DFT results

At the r2SCAN level, Cu3Mn4F14 [P3] shows a largest atomic moment of 4.14 μB, a magnetisation of 0.77 T and a lead of parallel spins over the best other order of 11 meV per magnetic atom.
At the HSE06 level, lead hafnate [Pnma] shows a calculated band gap of 3.1 eV. Experiment gives PbHfO3 (perovskite, Pbam) a band gap of 3.4 eV (optical measurement).
At the HSE06 level, BaSrCe2O6 [Pmn21] shows a calculated least direct gap of 4.17 eV.
At the PBE level, NdIrAl4Si2 [P4/mmm] (ISPIN = 1) shows a volume of 18 Å³ per atom.
According to r2SCAN, SrPd4Si4 [P42/nmc] has a calculated band gap of 0.0 eV.
At the r²SCAN+rVV10 level, RbSbBr6 [F-43m] shows a formation energy of -0.9 eV per atom.
According to PBE, Co2Si-type distrontium germanide has a density of 4.01 g/cm³, an energy above competing phases of -43 meV/atom and a cohesive energy of 2.86 eV/atom.
According to r²SCAN+rVV10, iron vanadate [I41md] has a largest altermagnetic splitting of 0.80 eV, a mean altermagnetic splitting of 0.174 eV and a lead of the best altermagnetic order over the best other of 36.5 meV per magnetic atom.